GGA-PBEsol gives As1 Cd4 Cl2 P1 (space group Pm, no. 6) (46% unlike-species pairs, Pm ordering) an a-axis lattice constant of 6.801 Å, a lattice parameter b of 4.353 Å, a c-axis lattice parameter of 7.557 Å, a theoretical density of 4.649 g cm⁻³ and a mean NN distance of 2.548 Å.

GGA-PBEsol predicts that C1 Si1 Ti2 (space group R-3m, no. 166) (-1.6% isotropic strain within the (0001) plane) has an a-axis lattice constant of 2.978 Å, a c-axis lattice parameter of 19.53 Å, a theoretical density of 4.512 g cm⁻³, a mean NN distance of 2.238 Å, a smallest first-neighbour distance of silicon of 2.694 Å and a largest Si–ligand distance in the first coordination shell of 2.978 Å.

PBE+D3(BJ) predicts that Bi1 Sb1 Se1 Te2 (space group Cm, no. 8) has an a-axis lattice constant of 19.80 Å, a lattice parameter b of 4.241 Å, a c-axis lattice parameter of 7.337 Å, a theoretical density of 7.229 g cm⁻³, a mean NN distance of 2.967 Å and an angle β between the conventional lattice vectors a and c of 97.36 deg.

GGA-PBEsol predicts that C1 Ge1 Si2 (space group P3m1, no. 156) has an a-axis lattice constant of 3.484 Å, a c-axis lattice parameter of 11.80 Å, a theoretical density of 3.771 g cm⁻³ and a mean NN distance of 2.039 Å.

GGA-PBE predicts that Mo4Ag (space group Fmmm) (+1.5% uniaxial strain along [010]) has an a-axis lattice constant of 3.159 Å, a lattice parameter b of 4.491 Å, a c-axis lattice parameter of 22.92 Å, a theoretical density of 10.04 g cm⁻³, a mean NN distance of 2.706 Å and a smallest first-neighbour distance of molybdenum of 2.696 Å.

GGA-PBEsol predicts that O5 Sb1 Ta1 (space group I4mm, no. 107) (under 6 GPa) has an a-axis lattice constant of 5.274 Å, a c-axis lattice parameter of 8.917 Å, a theoretical density of 5.125 g cm⁻³, a mean NN distance of 1.877 Å, a smallest first-neighbour distance of oxygen of 1.824 Å and a largest O–ligand distance in the first coordination shell of 1.904 Å.

GGA-PBE predicts that TiBi2S6 (space group Fdd2) (+0.75% biaxial strain in the (001) plane) has an a-axis lattice constant of 7.427 Å, a lattice parameter b of 17.12 Å, a c-axis lattice parameter of 20.52 Å, a theoretical density of 3.353 g cm⁻³, a mean NN distance of 2.250 Å and a smallest first-neighbour distance of bismuth of 2.509 Å.

GGA-PBE gives C4 Ni1 Y3 (space group Immm, no. 71) an a-axis lattice constant of 3.755 Å, a lattice parameter b of 4.545 Å and a c-axis lattice parameter of 12.75 Å.

PBE+U predicts that Ba2Sr2Mn2O7 (space group P21/c) has an a-axis lattice constant of 7.059 Å, a lattice parameter b of 5.697 Å, a c-axis lattice parameter of 11.16 Å and an angle β between the conventional lattice vectors a and c of 113.7 deg.

GGA-PBE gives stishovite (SiO2) (under 12 GPa) an a-axis lattice constant of 4.164 Å, a c-axis lattice parameter of 2.673 Å, a theoretical density of 4.306 g cm⁻³, a mean NN distance of 1.761 Å, a smallest first-neighbour distance of silicon of 1.761 Å and a largest Si–ligand distance in the first coordination shell of 1.797 Å. In the lab, SiO2 (P42/mnm) at ambient pressure shows a = 4.179, c = 2.665 Å (diffraction). In the lab, SiO2 (stishovite, P42/mnm) at ambient pressure shows a density of 4.29 g/cm³ (from X-ray cell).

PBE+D3(BJ) gives Al1 Br1 Cu1 I3 (space group Cm, no. 8) (under 1 GPa) an a-axis lattice constant of 12.84 Å, a lattice parameter b of 3.865 Å, a c-axis lattice parameter of 6.899 Å, a theoretical density of 5.439 g cm⁻³, a mean NN distance of 2.650 Å and a largest Cu–ligand distance in the first coordination shell of 2.809 Å.

GGA-PBE predicts that ordered In0.5Al0.5P (space group P3m1, no. 156) has an a-axis lattice constant of 4.038 Å, a c-axis lattice parameter of 6.653 Å, a theoretical density of 3.601 g cm⁻³ and a mean NN distance of 2.432 Å.

PBE+U predicts that Li3 O8 V3 Zn1 (space group C2/m, no. 12) has an a-axis lattice constant of 10.36 Å, a lattice parameter b of 5.835 Å, a c-axis lattice parameter of 5.991 Å and an angle β between the conventional lattice vectors a and c of 124.9 deg.

GGA-PBE gives Si2 V1 W1 (space group Pmm2, no. 25) (+1.2% isotropic strain within the (010) plane) an a-axis lattice constant of 3.080 Å, a lattice parameter b of 3.692 Å, a c-axis lattice parameter of 5.022 Å, a theoretical density of 8.460 g cm⁻³, a mean NN distance of 2.508 Å and a smallest first-neighbour distance of vanadium of 2.486 Å.

PBE+D3(BJ) gives Re1 S1 Se3 Sn1 (space group P3m1, no. 156) an a-axis lattice constant of 3.514 Å, a c-axis lattice parameter of 12.11 Å, a theoretical density of 7.360 g cm⁻³, a mean NN distance of 2.591 Å, a smallest first-neighbour distance of sulfur of 2.437 Å and a largest S–ligand distance in the first coordination shell of 2.437 Å.

GGA-PBE predicts that Mn1 Ni6 Pt1 (space group P4/mmm, no. 123) (under 5 GPa) has an a-axis lattice constant of 3.582 Å, a c-axis lattice parameter of 7.177 Å, a theoretical density of 10.86 g cm⁻³, a mean NN distance of 2.507 Å, a smallest first-neighbour distance of manganese of 2.498 Å and a largest Mn–ligand distance in the first coordination shell of 2.533 Å.